Simulation summary

Within HSEsol, CoCl2 (space group C2/m) is found to have a calculated band gap of 3.8 eV. When CoCl2 (R-3m) is measured, the optical gap is 3.35 eV (single crystal, charge-transfer absorption edge).
niccolite (NiAs) (at 2.5 GPa) was studied in DFT-PBEsol, where its electronic density of states near the Fermi level (within about 0.2 eV) equals 0.572 states/eV per atom and its Fermi velocity averaged over the Fermi surface equals 5.325 10⁵ m/s.
Within MACE-MPA-0 (machine-learned potential), pyrochlore Lu2Hf2O7 (space group Fd-3m) (remark: without LO-TO splitting) is found to have a highest-frequency Γ mode without LO–TO splitting of 800 cm⁻¹.
Within DFT (LDA), Pd$_3$Ni$_5$ (space group #6) (+2.4% equibiaxial strain in (001)) is found to have an electronic density of states near the Fermi level (within about 0.2 eV) of 2.025 states/eV per atom, a spin polarization near the Fermi level of -78.69 % and a largest atomic spin magnetic moment of 0.723 μB.
ZnCdS2 (space group P4/mmm) was studied in PET-MAD-S 1.6 (machine-learned potential) (remark: without LO-TO splitting), where its highest-frequency Γ mode without LO–TO splitting equals 306 cm⁻¹.
Within DFT-PBE, ZrTi$_3$O$_8$ (space group #21) (under uniaxial strain of +2% in the [001] direction) is found to have a ΔE vs. the undeformed cell of 2.242 meV/atom and a uniaxial stress (tension positive) of 2.967 GPa.
zinc-blende ZnTe (+1.5% equibiaxial strain in (001)) was studied in DFT-PBE, where its mass density equals 5.353 g cm⁻³, its mean nearest-neighbor separation equals 2.690 angstrom, its minimum first-shell distance around Te equals 2.690 angstrom, its maximum distance from Te to its first-shell neighbors equals 2.690 angstrom and its perpendicular strain ε$_⊥$ along the (001) normal equals -1.609 %. Measurements on unstrained ZnTe (sphalerite type, F-43m) find a density of 5.641 g/cm³ (298 K, X-ray diffraction).
Pd$_3$Cd$_3$Sb$_2$ (space group #6) (+1% equibiaxial strain in (010)) was studied in DFT-PBEsol, where its a-axis lattice constant equals 5.477 angstrom, its lattice parameter b equals 4.415 angstrom, its c-axis lattice parameter equals 6.658 angstrom, its mass density equals 9.661 g cm⁻³, its mean nearest-neighbor separation equals 2.740 angstrom and its minimum first-shell distance around Sb equals 2.686 angstrom.
Bi$_2$FeAlO$_6$ (space group #146) (under uniaxial strain of -1% in the [0001] direction) was studied in DFT-PBEsol (remark: not the ground state), where its avg. transverse strain ε$_T$ equals 0.156 %.
SnPtS$_4$ (space group #10) was studied in DFT (r2SCAN), where its calculated band gap equals 0.9 eV.
A sheet of HgBiSe2S was studied in PW91, where its conduction band minimum below the vacuum level equals 4.6 eV.
Within DFT-PBE, ReFeCoNi (space group Pmmm) (remark: not the ground state) is found to have a formation enthalpy of 0.1 eV per atom.